DFT results

[HSE06@PBE] CdCaCl4, sheet: calculated smallest direct gap = 5.432 eV
[PBE] NbHf2SiO8 [Cmm2], in the Hf2TiSiO8 lattice (remark: doubtful): density of states within about 0.4 eV of the Fermi level = 0.248 states/eV per atom
[r2SCAN] La2CrNiO6 [R-3]: net moment = 0.00 μB per atom
[PBE0@PBE] ordered Ga0.75Al0.25Sb [Amm2], uniaxial [010] strain of +2%, laterally clamped: calculated smallest direct gap = 1.479 eV
[PBEsol] Zn4PdPt3 [Pmm2]: volume = 14.1 Å³ per atom
[PBE] NbTa2N3 [P-6] (remark: without LO-TO splitting): top optical phonon = 664 cm⁻¹
[GLLB-SC] Sn4SSe3 [Pm]: calculated band gap = 1.23 eV [experimental value: Sn4SSe3 (alloy, Pnma): band gap = 0.99 eV (77 K)]
[PBE+D3(BJ)] TiPBr [P3m1], -1.5% biaxial strain in the (0001) plane (remark: without LO-TO splitting): top optical phonon = 400 cm⁻¹
[PBEsol] AlLuP2 [P3m1]: density = 4.500 g/cm³, mean distance to the nearest neighbour = 2.433 Å, lattice constant a = 4.073 Å, lattice constant c = 6.779 Å, mean distance from the Lu site to its 4 nearest neighbours = 2.598 Å
[LDA] Ga2PSb [R3m]: density of states within about 0.2 eV of the Fermi level = 0.047 states/eV per atom
[rev-vdW-DF2] ReTiTe4 [P-6m2]: density of states within about 0.2 eV of the Fermi level = 0.704 states/eV per atom, spin polarisation near the Fermi level = 0.99 %
[PET-OMat-S (machine-learned potential)] TiBaO3 [Amm2], uniaxial [010] strain of +3%, laterally clamped: energy relative to the unstrained cell = 6.913 meV/atom, uniaxial stress, positive in tension = 5.167 GPa
[r2SCAN] W2Mo [Cmme], +1.2% biaxial strain in the (001) plane: longest distance from W to its first shell of neighbours = 2.781 Å, strain normal to the (001) plane = -0.944 %
[LDA] InAuNi [P3m1]: volume = 15.4 Å³ per atom
[HSE06@PBE] HgPbS2 [R3m]: calculated smallest direct gap = 1.758 eV
[rVV10] PtSn3S8 [P-3m1]: mean electron mass = 0.56 electron masses
[SCAN] ordered CdS0.5Se0.5, 2D sheet: calculated band gap = 0.51 eV
[PBEsol] AgInS2 [Ama2]: energy relative to the I-42d order = 45.07 meV/atom
[AM05] cubic CoLaO3: volume = 10.8 Å³ per atom [experimental value: volume = 11.15 Å³/atom (diffraction)]
[PBEsol] layered TiLiO2 [R-3m]: volume = 8.8 Å³ per atom
[CHGNet 0.3.0 (machine-learned potential)] In2GaScN4 [I-4], +1.6% biaxial strain in the (100) plane: volume = 14.7 Å³ per atom
[HSE03] Cs4CdNi3F12 [R-3m]: calculated band gap = 5.45 eV
[PET-MAD-S 1.6+D3(BJ) (machine-learned potential)] defect pyrochlore AgSbO3: longitudinal speed of sound in a polycrystal = 5.889 km/s, transverse speed of sound in a polycrystal = 3.207 km/s, elastic Debye temperature = 446.7 K
[EAM (force field)] Co3Ni3Cu2 [Pmm2] (remark: without LO-TO splitting): top optical phonon = 313 cm⁻¹
[SCAN] Hg3Ca2Ge [R-3m], +3% uniaxial strain parallel to [11-20]: density of states within about 0.2 eV of the Fermi level = 0.441 states/eV per atom
[LDA] Hg3S2Se [I-4m2]: volume = 25.9 Å³ per atom
[HSE06@PBE] Al7GaAs4Sb4 [Cm], (100) plane strained biaxially by -1.5%: calculated smallest direct gap = 1.189 eV
[PBEsol] FeMoSi2 [P21]: volume = 12.6 Å³ per atom
[PET-OMAD-S (machine-learned potential)] WP2 [P6_3/mmc] (remark: without LO-TO splitting): top optical phonon = 527 cm⁻¹ [experimental value: WP2 (C2/m): highest zone-centre phonon = 508 cm⁻¹ (single crystal, Raman scattering)]
[PBEsol] CsGeBrI2 [Cm]: bulk modulus = 14 GPa
[PET-OMat-S (machine-learned potential)] CoRhAs [P-62m]: elastic constant C11 = 101.7 GPa, elastic constant C12 = 340.2 GPa, elastic constant C13 = 118.1 GPa, elastic constant C33 = 187.1 GPa, elastic constant C44 = 61.31 GPa
[PBEsol] Ti4CN3 [Pmmm] (remark: without LO-TO splitting): top optical phonon = 668 cm⁻¹